Benchmark for RbHSeO4 (P1)

Density
- calculated, r²SCAN: 3.39 g/cm³
- expt.: 3.38 g/cm³ (III, triclinic, 298 K, X-ray)

Volume
- calculated, r²SCAN: 16.07 Å³/atom
- expt.: 16.14 Å³/atom (diffraction)